| crystal | symmetry | case | functional | remark | K0 [GPa] | lab value |
|---|---|---|---|---|---|---|
| FeAl | Pm-3m | - | BEEF-vdW | - | 133 | bulk modulus = 152 GPa (B2) |
| V2GeC | P63/mmc | - | optB86b-vdW | - | 189 | bulk modulus = 165 GPa (MAX phase) |
| cubic Y2O3 | Ia-3 | - | revTPSS | - | 141 | bulk modulus = 148.9 GPa (polycrystal, 99.7% dense, ultrasonic) |
| spinel CdCr2Se4 | No. 227 | - | PBE+U | - | 61 | bulk modulus = 81 GPa (powder, 300 K, synchrotron XRD in helium) |
| Rh | - | - | r2SCAN+rVV10 | - | 295 | bulk modulus = 270 GPa (fcc, 293 K, adiabatic) |
| ilmenite FeTiO3 | R-3 | - | r2SCAN+D3, under hydrostatic pressure | - | 206 | bulk modulus = 177 GPa (ilmenite, K' fixed at 4, high-pressure X-ray diffraction) |
| HfB2O5 | P21/c | - | r2SCAN+D3 | - | 243 | bulk modulus = 223 GPa (single crystal, synchrotron single-crystal X-ray diffraction in a diamond anvil cell) |
| zinc-blende GaAs | F-43m | - | B3LYP | - | 62 | bulk modulus = 75.4 GPa (298 K, adiabatic) |
| chalcopyrite CdGeAs2 | No. 122 | - | PBE | - | 52 | bulk modulus = 70 GPa |
| BaMn2P2 | No. 139 | - | r2SCANh | - | 54 | - |
| paraelectric SbSI | No. 62 | - | HSEsol, Reuss's bound, as under hydrostatic pressure | - | 15 | - |
| eta-TiNi3 | - | - | r2SCAN0 | - | 230 | - |
| rocksalt BaS | - | - | HSEsol | - | 48 | bulk modulus = 55.1 GPa (diamond-anvil powder XRD) |
| Cr | No. 229 | - | rVV10 | - | 213 | bulk modulus = 162 GPa (bcc, single crystal, 300 K, adiabatic) |
| CsMnBr3 | No. 194 | - | rVV10 | - | 20 | - |
| wurtzite BeO | - | - | B3LYP | - | 221 | bulk modulus = 210 GPa (bromellite) |
| MgFe2O4 | No. 74 | - | rVV10 | - | 154 | MgFe2O4 (spinel, Fd-3m): bulk modulus = 170.5 GPa (300 K, powder XRD equation of state) |
| matlockite-type PbBrF | - | - | LAK | - | 42 | - |
| LaB6 | Pm-3m | - | revPBE | - | 169 | bulk modulus = 163.2 GPa (single crystal, 300 K, derived from measured elastic constants, sound velocity) |
| MgAl2O4 spinel | Fd-3m | - | PET-OMat, Reuss's bound at 300 K, on a structure that the potential relaxed and DFT didn't | - | 174 | bulk modulus = 197 GPa (polycrystal, 294 K, impulse excitation) |
| rocksalt CrN | No. 225 | - | PBE | - | 251 | bulk modulus = 257 GPa (powder, 300 K, synchrotron X-ray diffraction in a large-volume press) |
| Rb2CuCl4 | No. 64 | - | rev-vdW-DF2 | - | 18 | - |
| B1 CsF | - | - | PBE0 | - | 22 | bulk modulus = 25 GPa (295 K, average of room-temperature measurements in Landolt-Börnstein) |
| chalcopyrite CuGaSe2 | I-42d | - | rev-vdW-DF2 | - | 63 | bulk modulus = 71 GPa (chalcopyrite) |
| MgO | - | based on the r2SCAN crystal structure | AFQMC, under hydrostatic pressure | in a supercell of 8 atoms, carried to the infinite crystal by the RPA | 158 | bulk modulus = 163 GPa (300 K, adiabatic) |
| hexagonal HoMnO3 | No. 185 | - | vdW-DF3-opt2 | - | 166 | - |
| B1 YS | - | - | optB86b-vdW | - | 101 | bulk modulus = 96.9 GPa (single crystal, sound velocity at 30 MHz) |
| C15 YAl2 | - | - | r2SCANh | - | 87 | bulk modulus = 80 GPa |
| GdVO4 | I41/amd | - | BEEF-vdW | - | 114 | bulk modulus = 114.6 GPa (powder, ultrasonic measurements) |
| cubic perovskite KMnF3 | No. 221 | - | PBEsol | - | 69 | bulk modulus = 64.89 GPa (perovskite, single crystal, 298 K, adiabatic, ultrasonic pulse) |
| AlAs | - | - | revPBE | - | 65 | bulk modulus = 74 GPa (zincblende) |
| NaCl-type NaBr | - | - | rev-vdW-DF2 | - | 22 | bulk modulus = 20.3 GPa (piston volume) |